Simulation summary

formula & space group & system & observed & theory & remark & result \\
\hline
GaAsSSe$_{3}$ & P1 & on the lattice of GaPSSe3 & - & GGA-PBEsol & - & calculated min. direct gap 1.069 eV \\
CaYAgGa & F$\bar{4}$3m & - & - & PET-MAD-S 1.6 (machine-learned potential) & without LO-TO splitting & maximum zone-center phonon frequency (no LO-TO splitting) 192 cm-1 \\
Sn$_{3}$S$_{2}$Se$_{2}$Te$_{2}$ & P3m1 & - & - & r²SCAN+rVV10 & - & electronic density of states near the Fermi level (within about 0.2 eV) 0.217 states/eV per atom \\
Ni$_{5}$AuSn$_{6}$ & R$\bar{3}$ & -2.25% biaxial strain in the (0001) plane & - & GGA-PBEsol & - & calculated band gap E$_{g}$ 0.00 eV \\
Ruddlesden–Popper Sr$_{3}$Ti$_{2}$O$_{7}$ & I4/mmm & -0.8% biaxial strain in the (001) plane & unstrained Sr3Ti2O7 (layered perovskite, I4/mmm): band gap = 3.2 eV & AK13 & - & calculated band gap E$_{g}$ 2.44 eV \\
MgGa$_{2}$S$_{3}$Te & P1 & - & - & GGA-PBEsol & - & mean electronic dielectric constant ε$_{∞}$ 6.389; directionally averaged long-wavelength refractive index 2.528 \\
ordered InGa$_{0.5}$Al$_{0.5}$O$_{3}$ & P$\bar{6}$m2 & +2.4% biaxial strain in the (0001) plane, other dimensions held & - & HSE & - & calculated min. direct gap 3.435 eV \\
YBiOS$_{2}$ & Ima2 & - & - & r²SCAN & - & average electron effective mass 0.26 mₑ \\
Sr$_{3}$S$_{2}$Se & P$\bar{3}$m1 & on the lattice of Ba3S2Se & - & MS-B86bl & - & calculated min. direct gap 3.103 eV \\
BiSI & C2/m & - & BiSI (Pnma): volume = 29.62 Å³/atom (diffraction) & rev-vdW-DF2 & - & volume 32.1 Å^3/atom \\
AgHg$_{2}$InS$_{4}$ & I$\bar{4}$2m & +1% uniaxial strain along [001] & - & SOGGA & - & energy difference ΔE with respect to the unstrained lattice 0.181 meV atom⁻¹; axial stress under uniaxial loading (tensile positive) 0.249 GPa \\
Ca$_{2}$MgSnN & P4/mmm & - & - & MACE-MPA-0 (machine-learned potential) & - & elastic modulus C$_{44}$ 53.01 GPa; Poisson's ratio from the Hill-averaged bulk and shear moduli 0.221; speed of sound (longitudinal, polycrystalline) 5.135 km s⁻¹; polycrystalline transverse sound velocity 3.074 km s⁻¹; Debye temperature (elastic) 363.6 K \\